According to ωB97X, YScGaN3 [P3m1] (+1.5% uniaxial strain along [1-100], other dimensions held) has a computed electronic band gap of 6.41 eV. At the BLYP+D3(BJ) level, tetragonal ordered Mg0.2Hg0.8Te [I-4m2] shows an E_form of -0.24 eV atom⁻¹. At the r²SCAN level, ZrVMo [Imma] shows an electron-phonon coupling constant λ of 0.544 and a conduction-electron mean free path at 300 K of 3.089 nm. According to PBEsol, orthorhombic Al4NP2Bi [Pmm2] has an E_form of -0.34 eV atom⁻¹. As measured, unstrained LiO (P63/mmc) has a volume of 8.47 Å³/atom (diffraction). At the BEEF-vdW level, hexagonal lithium peroxide [P6_3/mmc] ((11-20)-plane biaxial strain: +2%) shows an average volume per atom of 8.6 Å3/atom. At the LDA level, hexagonal GaZnCo6Ge4 [P6/mmm] shows a N(E) within ~0.4 eV of E_F of 0.963 states/eV per atom, a spin polarisation near the Fermi level of -9.79 % and a largest single-site spin moment (m_max) of 0.333 Bohr magnetons. At the AM05 level, orthorhombic PtNiCoFe [Pmmm] (remark: doubtful: it includes the strain energy of another functional's geometry) shows an E_mix (ref. FeCoNi2 and FeCoPt2, both P4/mmm) of -16.18 meV/atom. According to HSE06, orthorhombic HgAg2GeS2Te2 [Fmm2] has an E_form of -0.22 eV atom⁻¹. According to LDA, monoclinic ordered In0.75Ga0.25Sb0.25P0.25As0.5 [Cm] (remark: doubtful: it includes the strain energy of another functional's geometry) has an E_form of -0.15 eV atom⁻¹. According to PBEsol, rhombohedral In4BPSb4 [R3m] has a lowest Γ-point phonon frequency excluding acoustic modes (imaginary reported as negative) of -122.0 cm^-1. At the PET-OMAD-S (machine-learned potential) level, trigonal ZrCu2P2 [P-3m1] shows an average volume per atom of 15.0 Å3/atom. Measurements on unstrained HfSe2 (P-3m1) find a density of 7.46 g/cm³. Measurements on unstrained HfSe2 (hexagonal, P-3m1) find a = 3.75 Å. According to r2SCAN+D3(BJ), 1T-hafnium diselenide ((0001)-plane biaxial strain: +0.75%) has a unit-cell edge length a of 3.772 angstrom, a unit cell dimension c of 6.178 angstrom, a D_calc of 7.339 g cm⁻³, an average nearest-neighbor distance of 2.668 angstrom, a shortest Hf–neighbor distance in the first coordination shell of 2.668 angstrom and a maximum first-shell bond length around hafnium of 2.668 angstrom.